Formula  Space group  System  Theory  Result  lab value
tetragonal molybdenum monoboride  -  under uniaxial strain of -1.5% in the [001] direction  MACE-MPA-0 (machine-learned potential)  energy relative to the unstrained cell 2.847 meV/atom; uniaxial stress, positive in tension -5.918 GPa  -
LuOI (lutetium oxyiodide)  No. 129  -  HSE06+D3(BJ)  volume 22 Å³/atom  volume 22.80 Å³/atom (293 K, diffraction)
Cs4ZnCdSb2H2  Pm  -1% uniaxial strain along [001]  HSE06  volume 38 Å³/atom  -
InB4PSb4  No. 82  -  PBEsol  hole mass (harmonic mean over directions) 0.236 m_e; shear modulus (Hill average) 68.27 GPa; Young's modulus (Hill average) 165.1 GPa; elastic constant C11 171.9 GPa; elastic constant C12 52.32 GPa  -